First-principles data

tetragonal CoNiP2 [P4/mmm]
functional: GGA-PBE
density of states within about 0.2 eV of the Fermi energy: 0.629 states/eV per atom
mean Fermi velocity ⟨vF⟩: 3.943 10⁵ m/s

ZrVS2Se2 [P-3m1]
functional: PBE+D3(BJ)
D_calc: 5.040 g cm⁻³
⟨dNN⟩: 2.529 Å
lattice parameter a: 3.491 Å
lattice parameter c: 11.37 Å
average of the 6 shortest interatomic distances from the V site: 2.410 Å

trigonal LaScO3 [P3m1], at the lattice parameters of LaYO3
functional: HSE06 hybrid DFT
computed band gap: 4.89 eV
expt.: unstrained LaScO3 (Pnma): band gap 6.0 eV (onset of optical conductivity)

orthorhombic Co5Pd3Si2Ge2 [Pmm2]
functional: DFT-LDA
density of states within about 0.4 eV of the Fermi energy: 0.831 states/eV per atom
spin polarization near EF: -13.44 %
largest atomic spin magnetic moment: 0.444 Bohr magnetons

cubic HgF2 [Fm-3m], under an applied pressure of 2.5 GPa
functional: GLLB-SC
me*: 0.39 m_0

rhombohedral BiTaC2 [R3m]
functional: DFT-LDA
me*: 0.57 m_0

Na2F [P-3m1]
functional: GGA-PBEsol
density of states within about 0.2 eV of the Fermi energy: 0.163 states/eV per atom
mean Fermi velocity ⟨vF⟩: 8.101 10⁵ m/s

trigonal Ga2AlAs3 [P3m1], (0001) plane strained biaxially by -2.25%, remaining dimensions unchanged
functional: GGA-PBEsol
reciprocal of the direction-averaged inverse hole effective mass: 0.145 m_0
E_strained − E_unstrained: 13.96 meV per atom
direction-averaged in-plane stress σip (positive for tension): -4.447 GPa

BiSbTe3 [P21/m]
functional: optB88-vdW
G_Hill: 17.72 GPa
VRH-averaged elastic modulus E: 44.09 GPa
νH: 0.244

gamma-GaSe [R3m], -0.8% biaxial strain in the (0001) plane
functional: PBE+D3(BJ)
strain perpendicular to the (0001) plane: 0.519 %

sigma-phase Ta2Al, ε_[110] = -0.5%, uniaxial
functional: GGA-PBEsol
average transverse strain: 0.133 %

orthorhombic Si7C6Ge [Imm2], uniaxial ε_[001] = +1.6%, ε⊥ = 0
functional: DFT-LDA
density of states within about 0.4 eV of the Fermi energy: 0.074 states/eV per atom

rhombohedral Sc2InAl2N5 [R-3m], (0001) plane strained biaxially by +4.5%, remaining dimensions unchanged
functional: GGA-PBEsol
me*: 0.43 m_0

WCrB8 [C2/m], +2.4% biaxial strain in the (010) plane
functional: GGA-PBEsol
density of states within about 0.2 eV of the Fermi energy: 0.106 states/eV per atom
E_strained − E_unstrained: 21.82 meV per atom
direction-averaged in-plane stress σip (positive for tension): 17.80 GPa

HfTe2 [P-3m1]
functional: vdW-DF-cx
remark: doubtful: it includes the strain energy of another functional's geometry
enthalpy of formation: -0.84 eV per atom

monoclinic LuTaO4 [P2/c]
functional: DFT-LDA
computed band gap: 4.17 eV

rhombohedral Mg2SnGeO6 [R3], under biaxial strain of -1% in the (11-20) plane
functional: rigid-ion Morse (force field)
volume: 10.3 Å³/atom

wurtzite SiGe [P63mc]
functional: MS2
remark: doubtful: it includes the strain energy of another functional's geometry
enthalpy of formation: 0.06 eV per atom

trigonal Al4TeSe2S [P3m1]
functional: DFT-LDA
remark: doubtful: it includes the strain energy of another functional's geometry
enthalpy of formation: -0.62 eV per atom

Ga3PAs2 [P63mc]
functional: GGA-PBEsol
lattice parameter a: 3.937 Å
lattice parameter c: 19.48 Å
D_calc: 4.953 g cm⁻³
⟨dNN⟩: 2.402 Å

tetragonal In3GaTe4 [I422], under an applied pressure of 1 GPa
functional: MACE-MPA-0 (machine-learned potential)
volume: 31.2 Å³/atom

tetragonal VRh2Sn [I4/mmm], (001) plane strained biaxially by +1%, remaining dimensions unchanged
functional: SCAN
magnetic moment per atom: 0.46 μ_B/atom

orthorhombic CuGaSSe [Pmm2]
functional: rSCAN
computed band gap: 0.52 eV
expt.: CuGaSSe (I-42d): band gap 2.08 eV (experimental value quoted from Samanta)

tetragonal FeCoNi [I4mm]
functional: r2SCAN meta-GGA
volume: 11.1 Å³/atom